- La2YScO6 [Pm], neutral O vacancy (site 6 of 6), 30-atom cell, from the pure elements: MS-PBEl (remark: doubtful: it includes the strain energy of another functional's geometry) ΔEf 6.09 eV
- Mo2VSe5Te [Cm], 2D sheet, 2L: r²SCAN (remark: doubtful) work function Φ 5.51 eV
- LaYAuZn [P4mm], (110) surface, 5.1 Å film: r²SCAN surface energy 1.00 J/m2
- Sc4AgAl3 [Pmmm], La_{Sc} defect (next to 8 Al), sublattice concentration 1/16: BLYP (remark: doubtful: it includes the strain energy of another functional's geometry) substitution energy 0.71 eV
- MgLu2TiO6 [P21/c]: r2SCAN+rVV10 mean atomic volume 10.8 A^3/atom
- Cd4Zn4Se7Te [P3m1], Vac_{Se}[0] defect (site 6 of 7), relative to the pure elements, supercell of 48 atoms: GGA-PBEsol ΔEf 3.42 eV
- ScSe5 [Cmcm], sheet, 2 layers: rVV10 (remark: doubtful) DOS within ~0.2 eV of EF 0.384 states/eV per atom
- HgZn2S3 [Fdd2]: HSE calculated smallest direct gap 2.142 eV
- Au3Ag2Zn2 [C2/m], Mg_{Zn} defect, sublattice concentration 1/8: r²SCAN a-axis length 9.035 Å, cell length b 4.058 Å, c lattice constant 6.460 Å, average distance from the dopant site to its 12 nearest neighbors 2.884 Å, lattice volume change on a per-atom basis 0.722 %
- Ti2Pt3Se10 [C2/m]: rVV10 mean atomic volume 22.4 A^3/atom
- InGaZnO4 [R3m], (11-20) surface, 8.3 Å film: HSE06+D3(BJ) calculated E_gap 2.97 eV; vs observed: bulk InGaZnO4 (R-3m): band gap 3.27 eV (powder, optical gap)
- ScAgCr2O8 [I-4m2], V substituting for Cr (site 2 of 2), 1 in 6: HSE calculated widest gap in the density of states around EF 1.165 eV, calculated HOMO-LUMO gap 0.040 eV, total spin magnetic moment of the cell 1 μ_B, maximum spin magnetic moment on a single atom 0.317 μ_B
- HfNiGe [P63mc], (10-10) surface, 7.0 Å film: BEEF-vdW work function Φ 4.96 eV
- ZrPd2O6 [P-31m], Pt_{Pd} defect, sublattice concentration 1/6: SevenNet-0 (machine-learned potential) substitution energy -0.81 eV
- Sr5Pt2Sn [Fmmm], Zn substituting for Pt, 1 in 8: r²SCAN substitution energy 1.73 eV
- ZnBr2 (zinc bromide) [I-42d], (110)-oriented surface, 8.2 Å thick: HSE VBM depth below vacuum 8.05 eV
- CaRhN [P4/mmm], (110) surface, 5.0 Å film: GGA-PBEsol surface energy 0.79 J/m2
- Y6TaNbO14 [C2/m], Vac_{O}[0] defect (site 4 of 5), relative to the pure elements, supercell of 44 atoms: GGA-PBEsol ΔEf 6.87 eV
- InGa6P7 [R3m]: PBEsol+D3(BJ) calculated widest gap in the density of states around EF 1.159 eV, calculated HOMO-LUMO gap 1.159 eV
- Pd5SnSi [P4/mmm]: r2SCAN+rVV10 DOS within ~0.4 eV of EF 0.193 states/eV per atom
- Ti5WMn4(110) surface [P4/mmm], 4.2 Å thick: GGA-PBEsol net magnetic moment μ 0.13 Bohr magnetons per atom
- CaLaAuCu [F-43m], Au_{La}[0] defect, 32-atom supercell: r²SCAN DOS within ~0.4 eV of EF 0.640 states/eV per atom
- Rh3CoGa4 [P4/mmm], Vac_{Co}[0] defect, relative to the pure elements, supercell of 32 atoms: r²SCAN (remark: doubtful) ΔEf 0.27 eV
- Rb2IrO2F4 [C2/m]: r²SCAN mean atomic volume 16.4 A^3/atom